Calculated properties

With PBEsol, we obtain for Hf4CrCN4 [I4mm] a mean atomic volume of 11.1 Å³ per atom. Experimentally, C20H8N2S4 (P21) has a volume of 12.16 Å³/atom (298 K, diffraction). Calculations on C20H8N2S4 [P2_1] with rVV10 yield a mean atomic volume of 11.8 Å³ per atom. With PBEsol+D3, we obtain for CdK2Rb2P2 [R-3m] a mean atomic volume of 36.1 Å³ per atom. With r2SCAN, we obtain for CuMo4Ti5 [P4/mmm] a mean atomic volume of 15.5 Å³ per atom. Calculations on Cu2Al9 [P21/c] with PBEsol yield a mean atomic volume of 15.6 Å³ per atom. Calculations on TiHf2Se4Te2 [C2/m] with rev-vdW-DF2 yield a mean atomic volume of 25.9 Å³ per atom. Calculations on CaTiAs2O8 [P-3] with r2SCAN yield a mean atomic volume of 13.5 Å³ per atom. With PBEsol, we obtain for AgCoCaSi2 [I-4m2] a mean atomic volume of 16.5 Å³ per atom.